crystal & space group & system & method & remark & result & measured \\
\hline
orthorhombic lithium perchlorate (LiClO$_4$) & No. 62 & - & RPBE & - & a-axis length 8.960 angstrom; unit-cell edge length b 7.393 angstrom; length of lattice vector c 5.118 angstrom & a = 8.657, b = 6.913, c = 4.832 Å (diffraction, on the paper's own axes) \\
VMoO5 & P4/n & - & r²SCAN & - & energy required to separate the solid into free neutral atoms 5.82 eV atom⁻¹ & - \\
cubic boron nitride & - & - & r2SCAN+rVV10 & without LO-TO splitting & ω$_{max}$(Γ) 1047 cm⁻¹ & highest zone-centre phonon = 1056 cm⁻¹ (zinc blende (cubic), Raman scattering) \\
hexagonal rhenium diboride & - & - & optB88-vdW & - & a-axis length 2.917 angstrom; length of lattice vector c 7.514 angstrom & a = 2.899 Å (hexagonal ReB2, synchrotron powder XRD) \\
monoclinic Na$_2$In$_2$GeS$_6$ & No. 9 & - & BEEF-vdW & - & volume per atom 27 Å3/atom & volume = 25.07 Å³/atom (293 K, diffraction) \\
spinel nickel chromite & No. 227 & - & r2SCAN+D4 & - & enthalpy of formation -2.1 eV atom⁻¹ & formation enthalpy = -1375.7 kJ/mol, or -2.0369 eV/atom (cubic, 298 K) \\
defect chalcopyrite ZnGa2Se4 & I-4 & - & PBE0 & - & volume per atom 24 Å3/atom & - \\
L12 FeNi$_3$ & - & - & HSE06+D3 & - & total magnetic moment per atom 1.5 μB/atom & saturation moment per atom = 1.22 μB (single crystal, 300 K, atomically ordered, volume magnetization) \\
cubic strontium chloride & - & - & PET-MAD (a learned potential that was trained on r2SCAN), at its own relaxed structure and not DFT's & - & enthalpy of formation -2.9 eV atom⁻¹ & formation enthalpy = -828.9 kJ/mol (cubic, 298 K) \\
chalcopyrite AgFeSe$_2$ & - & - & r²SCAN & - & Fe spin moment 3.45 μB & - \\
cubic calcium titanate & No. 221 & - & revTPSS & - & volume per atom 12 Å3/atom & CaTiO3 (Pnma): volume = 11.17 Å³/atom (298 K, diffraction) \\
scheelite-type zirconium germanate & - & - & HSE & - & bulk modulus K 231 GPa & bulk modulus = 238 GPa \\
titanium tin carbide MAX phase & - & - & LAK & - & bulk modulus K 141 GPa & bulk modulus = 152 GPa (211 MAX phase, hexagonal, powder, 300 K, high-pressure synchrotron XRD in DAC) \\
α-vanadium pentoxide & No. 59 & - & r2SCAN+rVV10 & - & volume per atom 12 Å3/atom & volume = 12.80 Å³/atom (292 K, diffraction) \\
scheelite-type barium molybdate & - & - & rVV10 & - & elastic tensor component C$_{33}$ 88.7 GPa; elastic tensor component C$_{44}$ 29.2 GPa; elastic tensor component C$_{66}$ 36.2 GPa & - \\
alpha-molybdenum trioxide & - & - & MS2 & - & a-axis length 15.109 angstrom; unit-cell edge length b 3.675 angstrom; length of lattice vector c 3.908 angstrom & a = 3.97, b = 13.86, c = 3.71 Å (orthorhombic alpha, Pbnm setting, X-ray diffraction, on the paper's own axes) \\
NaCl-type lanthanum nitride & - & - & r2SCAN0 & - & calculated minimum direct band gap 1.63 eV & - \\
cubic lanthanum hexaboride (LaB$_6$) & No. 221 & - & optB88-vdW & - & rigidity modulus μ of the isotropic aggregate 131 GPa; E$_{iso}$ 314 GPa; Poisson coefficient ν in the isotropic approximation 0.200; elastic tensor component C$_{11}$ 468 GPa; elastic tensor component C$_{12}$ 28.0 GPa; elastic tensor component C$_{13}$ 28.0 GPa & Young's modulus = 400 GPa, Poisson's ratio = 0.2, C11 = 453.3 GPa (single crystal, 300 K, sound velocity), C12 = 18.2 GPa (single crystal, 300 K, sound velocity) \\
YFe3 & R-3m & - & revTPSS & - & Y spin moment 0.27 μB; Fe spin moment 2.22 μB & ordered moment = 1.77 μB (polycrystal, for Fe, 2 K, mean over Fe sites) \\
L21 Pd$_2$HfAl & - & - & BEEF-vdW & - & volume per atom 17 Å3/atom & - \\
rhombohedral perovskite cesium germanium bromide & - & geometry optimized at the r²SCAN+rVV10 level & HSE06 with spin-orbit coupling & - & calculated E$_g$ 1.5 eV & - \\
perovskite calcium stannate & - & - & HSEsol & - & volume per atom 12 Å3/atom & volume = 12.42 Å³/atom (diffraction) \\
Ti$_2$AlN MAX phase & - & - & LAK & - & elastic tensor component C$_{33}$ 317 GPa; elastic tensor component C$_{44}$ 142 GPa; elastic tensor component C$_{66}$ 135 GPa & - \\
wurtzite magnesium telluride & - & - & vdW-DF3-opt2 & - & enthalpy of formation -0.9 eV atom⁻¹ & formation enthalpy = -208 kJ/mol, or -1.08 eV/atom (powder, tabulated experimental enthalpy) \\
cubic perovskite thallium manganese chloride & - & - & GGA-PBEsol & - & bulk modulus K 40 GPa & - \\
rhombohedral potassium magnesium carbonate (K$_2$Mg(CO$_3$)$_2$) & No. 166 & - & r²SCAN & - & elastic tensor component C$_{33}$ 64.8 GPa; elastic tensor component C$_{44}$ 9.8 GPa; elastic tensor component C$_{66}$ 62.7 GPa & - \\
monoclinic cesium dihydrogen phosphate (CsH$_2$PO$_4$) & No. 11 & - & revTPSS & - & bulk modulus K 19 GPa & - \\
rock-salt lanthanum monosulfide & - & - & HSE & - & volume per atom 25 Å3/atom & volume = 25.08 Å³/atom (diffraction) \\
cubic lead fluoride (PbF$_2$) & No. 225 & - & RPBE & - & rigidity modulus μ of the isotropic aggregate 20.6 GPa; E$_{iso}$ 55.1 GPa; Poisson coefficient ν in the isotropic approximation 0.338; elastic tensor component C$_{11}$ 92.7 GPa; elastic tensor component C$_{12}$ 38.7 GPa; elastic tensor component C$_{13}$ 38.7 GPa & shear modulus = 22.97 GPa (fluorite, 300 K, Hill average of single-crystal elastic constants, ultrasonic pulse), Young's modulus = 60.6 GPa (β), Poisson's ratio = 0.334 (fluorite, single crystal, 298 K, Hill average of single-crystal constants, resonance), C11 = 88.8 GPa (cubic, single crystal, 300 K), C12 = 47.2 GPa (fluorite, single crystal) \\
CsCl-type cesium iodide & - & - & revPBE+D3 & - & longitudinal sound velocity 2.09 km/s; shear wave velocity 1.24 km/s; Debye temperature 111 K & longitudinal speed of sound = 2.225 km/s (CsCl type, 286 K, Hill average of single-crystal elastic constants, ultrasonic pulse), transverse speed of sound = 1.276 km/s (CsCl type, 286 K, Hill average from single-crystal constants, ultrasonic pulse), Debye temperature = 124 K (single crystal, calorimetric, specific heat at 1.7-20 K) \\
Cs2Cd3Te4 & Ibam & on the r2SCAN+rVV10 structure & evGW0 & - & calculated minimum direct band gap 3.11 eV & band gap = 2.45 eV (direct) \\
pyrite-type manganese disulfide & - & - & PBE0 & - & elastic tensor component C$_{33}$ 118 GPa; elastic tensor component C$_{44}$ 35.5 GPa; elastic tensor component C$_{66}$ 35.5 GPa & - \\